Calculated properties

[r2SCAN] AgAlTe2 in I-42d, tetragonal: energy of formation = -0.44 eV per atom
[r2SCAN0] Ru2TiGe in Fm-3m, cubic: energy of formation = -1.10 eV per atom
[PBEsol] mullite-type PbAlO(BO3): energy of formation = -2.37 eV per atom
[PBEsol] tetragonal Nb5Ge3: energy of formation = -0.55 eV per atom
[PET-MAD (a learned potential that was trained on r2SCAN), at its own relaxed structure and not DFT's] TaCl5 in C2/m, monoclinic: energy of formation = -1.59 eV per atom [lab value: formation enthalpy = -859 kJ/mol (monoclinic, 298 K)]
[optB86b-vdW] B2 ScIr in Pm-3m, cubic: energy of formation = -1.06 eV per atom [lab value: formation enthalpy = -179.4 kJ/mol (powder, direct synthesis calorimetry)]
[LDA] calcite-type FeBO3 in R-3c, rhombohedral: energy of formation = -2.05 eV per atom
[HSEsol] Bi2I4O13 in P212121: energy of formation = -0.55 eV per atom